{"compound": "LaGa2", "space_group": "P6/mmm", "system": "on the lattice of LaCu2", "method": "PBE", "lowest zone-centre optic mode frequency (negative when imaginary) [cm-1]": 58.27}
{"compound": "Hg7SeSTe5", "space_group": "Cm", "method": "r2SCAN", "volume per atom [Å^3/atom]": 33.2}
{"compound": "Sn2Ge2SSe3", "space_group": "Pm, no. 6", "method": "PW91", "calculated band gap [eV]": 0.46}
{"compound": "GeSi7", "space_group": "Pmm2", "method": "GFN1-xTB (tight binding)", "calculated minimum direct band gap [eV]": 0.496}
{"compound": "BaSrFeBiO6", "space_group": "F-43m, no. 216", "system": "+3.6% equibiaxial strain in (001)", "method": "RPBE", "remark": "not the ground state", "largest atomic spin magnetic moment [μ_B]": 2.639}
{"compound": "TaNb2CN2", "space_group": "Imm2, no. 44", "system": "-1% equibiaxial strain in (010)", "method": "PBE", "volume per atom [Å^3/atom]": 10.9}
{"compound": "Ag2CuAl", "space_group": "Cm, no. 8", "system": "ordered Cm structure with 50% unlike-atom pairs", "method": "PBEsol", "formation enthalpy [eV per atom]": -0.06}
{"compound": "TaSbO", "space_group": "P21/c", "method": "MACE-MPA-0 (machine-learned potential)", "formation enthalpy [eV per atom]": -1.08}
{"compound": "In6Cr2SnO8", "space_group": "Immm, no. 71", "method": "r2SCAN", "calculated E_g sampled on the k-grid (possibly larger than the full-zone gap, set to 0 when less than 0.1 eV) [eV]": 0.00}
{"compound": "Ta3V2N5", "space_group": "Amm2, no. 38", "method": "PBEsol", "calculated band gap [eV]": 0.00}
{"compound": "NiCl2", "system": "sheet", "method": "LDA", "ionization potential (IP) [eV]": 6.29}
{"compound": "Sn4SSeTe2", "space_group": "Pm", "system": "+0.8% biaxial strain in the (001) plane", "method": "GLLB-SC", "calculated minimum direct band gap [eV]": 1.355}
{"compound": "In3GaN4", "space_group": "P3m1, no. 156", "system": "(0001) biaxial strain, ε_∥ = +1.5%, ε_⊥ = 0", "method": "GFN1-xTB (tight binding)", "E_strain [meV per atom]": 3.973, "mean in-plane stress σ_∥ (positive = tensile) [GPa]": 2.542}
{"compound": "Li8RhO6", "space_group": "P63cm, no. 185", "method": "MACE-MPA-0 (machine-learned potential)", "shear modulus (VRH average) [GPa]": 33.43, "Young's modulus (Voigt–Reuss–Hill average) [GPa]": 87.47, "elastic stiffness c11 [GPa]": 125.5, "elastic stiffness c12 [GPa]": 65.18, "elastic stiffness c13 [GPa]": 52.98, "elastic stiffness c33 [GPa]": 99.43}
{"compound": "CaCd3Zn2S6", "space_group": "P3m1, no. 156", "method": "PET-MAD-S 1.6 (machine-learned potential)", "remark": "without LO-TO splitting", "highest-frequency Γ mode without LO–TO splitting [cm-1]": 369}
{"compound": "Ga2AlP2N", "space_group": "P3m1, no. 156", "method": "mBJ", "hole effective mass m_h* harmonically averaged over directions [m₀]": 0.334}
{"compound": "KBr", "space_group": "F-43m", "method": "r2SCAN0", "calculated minimum direct band gap [eV]": 6.480, "lab value": "KBr (rock-salt, Fm-3m): band gap = 7.5 eV (approximate)"}
{"compound": "BaCaTi2O6", "space_group": "P4/mmm, no. 123", "method": "vdW-DF-cx", "remark": "doubtful: it includes the strain energy of another functional's geometry", "formation enthalpy [eV per atom]": -3.43}
{"compound": "FePtPdNi", "space_group": "Pmmm, no. 47", "system": "+2% axial strain along [010] at fixed cross-section", "method": "LDA", "net magnetic moment μ [Bohr magnetons per atom]": 1.16}
{"compound": "CsKCl2", "space_group": "R-3m, no. 166", "method": "GW (G0W0 from PBEsol)", "calculated band gap [eV]": 7.64}
{"compound": "W3Mn3Pt2", "space_group": "P-6m2, no. 187", "system": "-3% equibiaxial strain in (11-20)", "method": "PBE", "electronic density of states near the Fermi level (within about 0.2 eV) [states/eV per atom]": 0.852, "E_strain [meV per atom]": 34.35, "mean in-plane stress σ_∥ (positive = tensile) [GPa]": -13.16}
{"compound": "MgZnO2", "space_group": "P4/mmm, no. 123", "system": "+2% equibiaxial strain in (001)", "method": "HSE06@PBE", "calculated minimum direct band gap [eV]": 3.999, "lab value": "MgZnO2 (alloy, P63mc): band gap = 4.5 eV (film)"}
{"compound": "NbW3", "space_group": "R-3m, no. 166", "method": "PBEsol", "mass density [g/cc]": 16.20, "nearest-neighbor distance averaged over all atoms [Å]": 2.763, "lattice parameter a [Å]": 5.550, "unit-cell parameter c [Å]": 22.28, "average Nb-site bond length (12 nearest neighbors) [Å]": 2.864}
{"compound": "Cd4SSe3", "space_group": "P4/mmm", "method": "LDA", "volume per atom [Å^3/atom]": 21.1}